DFT results

- HfSSe, ultrathin sheet: HSEsol theoretical smallest direct gap 2.383 eV
- ordered Ga0.75Al0.25As (space group Cm, monoclinic), +1% biaxial strain in (001), no Poisson relaxation: DFT (PBEsol) lowest optical-branch frequency at the BZ center (negative for an imaginary mode) 61.72 cm^-1
- CdZn4Se5 (space group I-4m2), -1% uniaxial strain along [001]: DFT (PBE) strain energy 0.331 meV atom⁻¹, uniaxial tensile stress (negative in compression) -0.411 GPa
- ordered W0.25Mo0.75C (space group P6_3/mmc, hexagonal), biaxially strained by -1.2% in the (0001) plane: PET-OMAD-S (machine-learned potential) strain energy 6.253 meV atom⁻¹, mean in-plane stress (negative in compression) -8.308 GPa
- Sr2ZrTiO6 (space group P4/mbm, tetragonal): DFT (PBE) volumetric mass density 5.195 g/cm3, average distance from each atom to its closest neighbor 2.133 Å, a-axis length 5.678 Å, unit-cell parameter c 8.135 Å
- H2HgGeO4 (space group Pmc2_1, orthorhombic): MACE-MPA-0 (machine-learned potential) enthalpy of formation -1.14 eV/atom
- SrAl2HfO6 (space group R32, rhombohedral): DFT (PBEsol) mean atomic volume 10.2 A^3/atom
- InBAsSb (space group Pmm2): HSE06+D3(BJ) theoretical VBM–CBM gap 0.00 eV
- Mg2AgCd (space group Fm-3m, cubic): PET-MAD-S 1.6 (machine-learned potential) mean atomic volume 19.1 A^3/atom
- Ti3V3GeSi2 (space group P-6, hexagonal): SevenNet-0 (machine-learned potential) elastic stiffness constant C44 63.45 GPa
- InGaAsSb (space group P3m1, trigonal), biaxially strained by +1.6% in the (10-10) plane: SevenNet-l3i5 (machine-learned potential) strain energy 3.159 meV atom⁻¹, mean in-plane stress (negative in compression) 1.042 GPa
- Hf2ZrSe6, ultrathin sheet, strained +3% along both in-plane axes: DFT (PBEsol) average electron effective mass 0.39 m_0
- potassium niobium oxide (KNbO3) (space group P4mm, tetragonal), +2.4% uniaxial strain parallel to [100]: PBEsol+D3(BJ) (remark: without LO-TO splitting) top zone-centre optical mode 557 cm^-1; vs expt.: unstrained KNbO3 (orthorhombic perovskite, Amm2): highest zone-centre phonon = 600 cm⁻¹ (ceramic, 300 K, Raman)
- BAl3As4 (space group P-4m2, tetragonal): DFT (PBE) lowest optical-branch frequency at the BZ center (negative for an imaginary mode) 76.94 cm^-1
- In2Ge2O7 (space group Fd-3m): DFT (r2SCAN) theoretical VBM–CBM gap 2.00 eV; vs expt.: In2Ge2O7 (C2/m): band gap = 4.43 eV
- HfV5CN5 (space group P3m1, trigonal): MACE-MPA-0 (machine-learned potential) bulk modulus 274 GPa